Calculated properties

Q: What does r²SCAN give for a neutral Pt vacancy in ErPt2Si2 (I4/mmm) (Pt-rich)?
A: The formation energy is 1.47 eV.

Task: estimate the r2SCAN+rVV10 result for tetragonal Li2MgSnSe4 (I-4).
Answer: density 3.86 g/cm³, energy above competing phases -9 meV/atom and cohesive energy 3.50 eV/atom
In the lab, Li2MgSnSe4 (orthorhombic) shows a density of 3.867 g/cm³ (calculated from X-ray cell).

Task: estimate the r2SCAN+rVV10 result for interstitial F (F_i) in cubic Zn4Te3Se (P-43m) (remark: may include the filling of a band).
Answer: binding energy of one added F atom 1.93 eV

Task: estimate the r2SCAN+rVV10 result for the (110) facet of cubic Li2CuGe (F-43m).
Answer: work function 4.00 eV

Task: estimate the derived from HSE06, and from the study of self-trapping (r2SCAN, with the carrier's self-interaction removed), with any spin-orbit correction result for rhombohedral magnesium orthotellurate (R-3).
Answer: calculated band gap, with any spin-orbit shift, less the depth of the self-trapped hole's level 2.93 eV

Task: estimate the r²SCAN result for orthorhombic KHf2N3 (Cmcm).
Answer: formation energy -1.46 eV/atom

Task: estimate the r2SCAN+rVV10, against HSE06's band edges result for a substitutional Bi impurity at the Sn site (Bi_Sn) in orthorhombic MgSnAsP (I212121).
Answer: defect's donor level, below the conduction-band bottom 0.91 eV, defect's acceptor level, above the valence-band top 1.33 eV and defect's deepest level, from the nearer band edge 0.81 eV

Task: estimate the r2SCAN+rVV10 result for orthorhombic RbSr2As5 (Cmc21).
Answer: volume 27.9 Å³/atom

Task: estimate the r²SCAN result for full-Heusler Ni2HfSn.
Answer: shear modulus 57 GPa and Young's modulus 153 GPa

Q: What does r²SCAN give for tetragonal RbCuF5 (P4/mmm)?
A: The magnetic moment is 0.00 μB/atom.

Task: estimate the r²SCAN result for the (211) surface of Nb4V2Si5 (Ibam).
Answer: surface energy 2.42 J/m2

Q: What does r²SCAN give for Nb16V15O76(SeO4) (Cm)?
A: The magnetic moment is 0.00 μB/atom.

Q: What does PBEsol give for D019 WIr3 (P63/mmc)?
A: The magnetic moment is 0.00 μB/atom.

Task: estimate the r2SCAN+rVV10 result for the (001) facet of orthorhombic Sr2WO5 (Pnma) (remark: the crystal distorts in a learned potential).
Answer: semilocal ionisation energy 4.39 eV and semilocal electron affinity 1.05 eV

Q: What does r2SCAN+rVV10 give for scheelite-type yttrium orthoarsenate?
A: The density is 5.46 g/cm³ and the cohesive energy is 5.82 eV/atom.
As measured, YAsO4 (chernovite (zircon type), I41/amd) has a density of 4.85 g/cm³.

Task: estimate the r²SCAN result for NbPd6Au5 (Cmmm).
Answer: density 14.76 g/cm³, energy above competing phases -6 meV/atom, cohesive energy 4.25 eV/atom and states at Fermi level 0.31 per eV per atom

Q: What does HSE06 give for a neutral vacant O site (Va_O) in t-lanthanum orthovanadate?
A: The change of the net moment by a vacancy is 0.00 μB.

Q: What does r2SCAN+D4 give for monoclinic HgZn7P8Se8S16 (C2)?
A: The volume is 21.5 Å³/atom.

Q: What does r2SCAN+rVV10 give for tetragonal Zn4MnTe4S (I-4)?
A: The elongation of the equilibrium shape is 1.03, the flatness of the equilibrium shape is 1, the share of the equilibrium shape on its main form of face is 64 %, the mean surface energy of the equilibrium shape is 0.48 J/m², the formation energy of a 5 nm particle is -0.486 eV per atom and the sphericity of the equilibrium shape is 0.91.

Task: estimate the r2SCAN+rVV10 result for orthorhombic Ca3Hf2O7 (Ccce).
Answer: magnetic moment 0.00 μB/atom

Task: estimate the DD-RSH-CAM with spin-orbit coupling result for monoclinic SbAsO4 (P21/m).
Answer: calculated band gap 5.88 eV

Q: What does r²SCAN give for orthorhombic Tm3HfN4 (Cmmm)?
A: The formation energy is -2.12 eV/atom.

Q: What does r2SCAN+rVV10 give for the (102) facet of tetragonal CdGa2SnAs4 (I-42m)?
A: The ionization potential is 5.13 eV.

Task: estimate the r2SCAN+rVV10 result for monoclinic SnSe3 (P21/m).
Answer: shear modulus 12 GPa and Young's modulus 31 GPa

Task: estimate the r²SCAN result for Ba6Mg23 (Fm-3m).
Answer: density 2.62 g/cm³, energy above competing phases -4 meV/atom, cohesive energy 1.86 eV/atom and states at Fermi level 0.63 per eV per atom

Task: estimate the HSE06 with spin-orbit coupling where it matters, over all directions result for LaYO3 (Ibca).
Answer: electron effective mass 0.58 m_e

Q: What does r²SCAN give for cubic Ga8Sb7N (F-43m)?
A: The bulk modulus is 56 GPa.

Q: What does r²SCAN give for rhombohedral Sc2Zr5O13 (R3)?
A: The depth of the self-trapped electron's level is 1.42 eV, the electron self-trapping energy is 0.52 eV and the depth of the level of an electron self-trapped on Zr is 1.42 eV.

Task: estimate the the study of adsorption in HSE06+D4 (starting from r2SCAN's structures) result for the (011) surface of ZrVW (Imma).
Answer: adsorption energy of H by HSE06+D4 -0.87 eV

Task: estimate the r2SCAN+rVV10 result for LiGeTe2 (P-1).
Answer: volume 28.3 Å³/atom

Q: What does r²SCAN give for Cu5Zn8 (I-43m)?
A: The formation energy is -0.13 eV/atom.
In the lab, Cu5Zn8 (I-43m) shows a formation enthalpy of -158 kJ/mol, or -0.126 eV/atom (298 K).

Q: What does r²SCAN give for triclinic WSb2O6 (P-1)?
A: The volume is 14.3 Å³/atom.
Experiment gives WSb2O6 (P-1) a volume of 14.04 Å³/atom (295 K, diffraction).